At the r2SCAN meta-GGA level, orthorhombic Mn2AuLi3O4 in #70 shows a net moment of 0.0 μB per atom.
At the GGA-PBE level, monoclinic Sn3HfO8 in #10 (remark: doubtful: it includes the strain energy of another functional's geometry) shows an energy of formation of -1.9 eV per atom.
According to SevenNet-l3i5 (machine-learned potential), B4 magnesium oxide (cell parameters taken from ZnO) has a lowest optical phonon at the zone centre (negative if imaginary) of 170.1 cm⁻¹.
At the PET-MAD-S 1.6 (machine-learned potential) level, monoclinic Al2InAsP2 in #8 shows an elastic Debye temperature of 375.8 K.
At the PET-OMat-S (machine-learned potential) level, trigonal GeSi5 in #157 (remark: without LO-TO splitting) shows a top optical phonon of 492 cm⁻¹.
According to MACE-MPA-0 (machine-learned potential), trigonal Al2CdCSi in #156 (at p = 3 GPa) has a volume of 17 Å³ per atom.
Experimentally, MgH2 (P42/mnm) has a volume of 10.27 Å³/atom (diffraction). According to DFT-LDA, beta-magnesium hydride in #205 has a volume of 9 Å³ per atom.
According to PET-OMAD-S (machine-learned potential), TaWC in P3m1 (on the lattice of HfWC) has a shear modulus (Hill average) of 92.16 GPa, a Young's modulus (Hill average) of 240.5 GPa, an elastic constant C11 of 362.4 GPa, an elastic constant C12 of 117.0 GPa, an elastic constant C13 of 137.4 GPa and an elastic constant C33 of 341.8 GPa.
In experiments on In (I4/mmm), the volume is 26.14 Å³/atom (diffraction). At the r2SCAN meta-GGA level, cubic indium in #221 shows a volume of 28 Å³ per atom.
According to SevenNet-0 (machine-learned potential), monoclinic Ag5In3O4 in #12 has a volume of 20 Å³ per atom.
At the GGA-PBEsol level, PdP2 in C2/c (+1.5% biaxial strain in the (001) plane) (remark: doubtful: the gap is so narrow that the bands may be inverted) shows a mean electron mass of 0.21 electron masses.
At the GGA-PBEsol level, LiInO2 in I41/amd (+3.6% biaxial strain in the (001) plane) shows an energy relative to the unstrained cell of 17.04 meV/atom and a mean in-plane stress, positive in tension of 6.762 GPa.
At the r2SCANh level, ZrTi3O8 in C222 (+1.5% uniaxial strain along [010], other dimensions held) shows a calculated smallest direct gap of 3.486 eV.
According to GGA-PBEsol, tetragonal zirconium titanate in #119 (-2% equibiaxial strain in (001)) has a strain normal to the (001) plane of 2.901 %.
According to GGA-PBEsol, Ag5Cl4Br in I4/mmm (remark: without LO-TO splitting) has a top optical phonon of 193 cm⁻¹.
At the r2SCAN meta-GGA level, monoclinic AlInB2N4 in #6 (+3% equibiaxial strain in (010)) shows a longest distance from B to its first shell of neighbours of 1.542 Å and a strain normal to the (010) plane of -0.685 %.
According to optB88-vdW, tetragonal NiIrSr2O6 in #87 (at p = 4 GPa) has a net moment of 0.5 μB per atom.
At the GGA-PBEsol level, monoclinic TiHfSe4 in #11 shows a bulk modulus of 71 GPa.
At the WC level, L12 Au3Pd shows a density of states within about 0.2 eV of the Fermi level of 0.352 states/eV per atom and a mean Fermi velocity of 9.056 10⁵ m/s.
At the r2SCAN meta-GGA level, hexagonal TiZr2C in #194 (+1.6% equibiaxial strain in (0001)) shows a density of states within about 0.2 eV of the Fermi level of 0.560 states/eV per atom.
According to PET-OMat-S (machine-learned potential), cubic RuSi2 in #225 (remark: doubtful: the cell is unstable against strain in DFT) has a shear modulus (Hill average) of 43.76 GPa, a Young's modulus (Hill average) of 120.8 GPa, an elastic constant C11 of 214.8 GPa, an elastic constant C12 of 145.2 GPa and an elastic constant C44 of 51.01 GPa.
At the DFT-LDA level, Zr2MoN3 in P-3m1 (+2% biaxial strain in the (0001) plane) shows a density of states within about 0.2 eV of the Fermi level of 0.567 states/eV per atom.
At the GGA-PBEsol level, tetragonal Ge2SiN4 in #122 (+2% equibiaxial strain in (001)) shows a volume of 11 Å³ per atom.
According to rev-vdW-DF2, SnZnS2 in P4mm has a mean Fermi velocity of 4.180 10⁵ m/s.